Computed values

rhombohedral Ca2Th3P4 (calcium thorium phosphide) (space group R-3m, #166) by DFT (r2SCAN) → volume 28 Å³ per atom
tetragonal SrV4O9 (strontium vanadium oxide) (space group P4/n, #85) by r2SCAN+U → volume 13 Å³ per atom; vs experimental value: volume 13.19 Å³/atom (diffraction)
orthorhombic MgF2 (magnesium fluoride) (space group Pbcn, #60) by hybrid DFT (HSE06) → volume 11 Å³ per atom; vs experimental value: MgF2 (P42/mnm): volume 10.88 Å³/atom (diffraction)
ZrTiN2 (space group R-3m) by DFT (r2SCAN) → volume 11 Å³ per atom
trigonal Mg2Al2Ta2O9 (magnesium aluminum tantalum oxide) (space group P-3c1, #165) by DFT (r2SCAN) → volume 10 Å³ per atom
monoclinic Ga7BN8 (space group Cm, #8) by DFT (r2SCAN) → volume 11 Å³ per atom
rhombohedral Sn2Ge3Te5 (space group R3m, #160) by r2SCAN+rVV10 → volume 29 Å³ per atom
tetragonal Sr3LaO4 (strontium lanthanum oxide) (space group P4/nmm, #129) by DFT (r2SCAN) → volume 17 Å³ per atom
trigonal Ag2CuCo3O6 (silver copper cobalt oxide) (space group P-3m1, #164) by r2SCAN+U → volume 11 Å³ per atom
PaOs2 (space group Fd-3m) by DFT (r2SCAN) → volume 18 Å³ per atom
rhombohedral BaSiO3 (barium metasilicate) (space group R-3m, #166) by DFT (r2SCAN) → volume 12 Å³ per atom
trigonal Al2Ti2SnSi2O13 (space group P312, #149) by DFT (r2SCAN) → volume 11 Å³ per atom
tetragonal intermetallic Cu2Ga4Bi (space group I4/mmm, #139) by DFT (PBEsol) → volume 18 Å³ per atom
BePd2S3 (space group C2/m) by DFT (r2SCAN) → volume 19 Å³ per atom
cubic intermetallic Ti3Cu (space group Pm-3n, #223) by DFT (r2SCAN) → volume 15 Å³ per atom; vs experimental value: Ti3Cu (P4/mmm): volume 15.53 Å³/atom (diffraction)
Nb4MoGaAl2 (space group I4/mcm) by DFT (r2SCAN) → volume 17 Å³ per atom
triclinic In2GaAlSiTe4 (space group P1, #1) by r2SCAN+rVV10 → volume 31 Å³ per atom
orthorhombic ScMg3B8 (scandium magnesium boride) (space group Fmmm, #69) by DFT (r2SCAN) → volume 10 Å³ per atom
rhombohedral SrZrN2 (strontium zirconium nitride) (space group R-3m, #166) by DFT (r2SCAN) → volume 15 Å³ per atom
trigonal TmGeO (space group P-3m1, #164) by DFT (r2SCAN) → volume 17 Å³ per atom
MoReB (space group Fmmm) by DFT (r2SCAN) → volume 12 Å³ per atom
rhombohedral Mg2Pt3O8 (magnesium platinum oxide) (space group R-3m, #166) by DFT (r2SCAN) → volume 12 Å³ per atom
K6O (space group P63/m) by DFT (r2SCAN) → volume 57 Å³ per atom
α-V2O5 (space group Pmmn) by DFT (r2SCAN) → volume 13 Å³ per atom; vs experimental value: volume 12.91 Å³/atom (diffraction)
tetragonal RaNiO3 (radium nickel oxide) (space group P4mm, #99) by DFT (r2SCAN) → volume 13 Å³ per atom
tetragonal intermetallic Lu5Co3 (space group P4/ncc, #130) by DFT (r2SCAN) → volume 21 Å³ per atom
ZnSb2 (space group P21/c) by hybrid DFT (HSE06) → volume 31 Å³ per atom
CrRu(BO3)2 (space group R-3) by r2SCAN+U → volume 9 Å³ per atom
tetragonal BaThIr2Si6 (barium thorium iridium silicide) (space group P4mm, #99) by DFT (r2SCAN) → volume 18 Å³ per atom
orthorhombic NiAlSi (nickel aluminum silicide) (space group Cmce, #64) by DFT (r2SCAN) → volume 13 Å³ per atom
rhombohedral Zr3BeAlC4 (zirconium beryllium aluminum carbide) (space group R3m, #160) by r2SCAN+rVV10 → volume 12 Å³ per atom
orthorhombic CuGaAlF7 (copper gallium aluminum fluoride) (space group Imma, #74) by r2SCAN+D4 → volume 12 Å³ per atom